Calculated properties

GGA-PBEsol predicts that rhombohedral In4Rh3 in R-3m has a volume of 18.0 A^3/atom. r²SCAN predicts that hexagonal GaV2Ge in P6_3/mmc has a volume of 15.6 A^3/atom. OFR2 gives BaTaO2 in C2/m a volume of 14.3 A^3/atom. GGA-PBEsol gives tetragonal Zn3Ti2Hf in P4/mmm a volume of 15.7 A^3/atom. r²SCAN+D3(BJ) predicts that AgSb2Br12 in P-1 (+2.4% biaxial strain in the (001) plane) has a volume of 31.4 A^3/atom. GGA-PBEsol predicts that tetragonal Al4Ir5Hf in P4/mmm (ε_[001] = +0.75%, uniaxial) has a volume of 14.1 A^3/atom. HSE gives rhombohedral Hg2Cd5Se7 in R3m a volume of 29.2 A^3/atom. GGA-PBEsol predicts that K2PtF6 in P-3m1 has a volume of 14.8 A^3/atom. In the lab, it shows a volume of 14.81 Å³/atom (diffraction). MACE-MPA-0 (machine-learned potential) predicts that tetragonal PdIr5 in P4/mmm has a volume of 14.5 A^3/atom. GGA-PBEsol predicts that Nb4Au in Fmmm has a volume of 17.3 A^3/atom. r²SCAN gives Co3AuIn5Sn3 in Cm a volume of 20.4 A^3/atom. MACE-MPA-0 (machine-learned potential) predicts that monoclinic TaLaSr2O6 in C2/m (-3% (001) biaxial strain) has a volume of 15.1 A^3/atom. PET-OMat-S (machine-learned potential) gives orthorhombic Ga3Co4Mn in Pmmm a volume of 11.9 A^3/atom. rVV10 predicts that C24H16 in P21 has a volume of 9.1 A^3/atom. As measured, C24H16 (P21) has a volume of 9.31 Å³/atom (293 K, diffraction). LDA gives tetragonal CuSrSeF in P4/nmm a volume of 16.8 A^3/atom. In the lab, CuSrSeF (P4/nmm) shows a volume of 18.25 Å³/atom (diffraction). PET-OMat-S (machine-learned potential) gives monoclinic Sc4PSeS2 in P2/m (-1% (100) biaxial strain) a volume of 18.6 A^3/atom.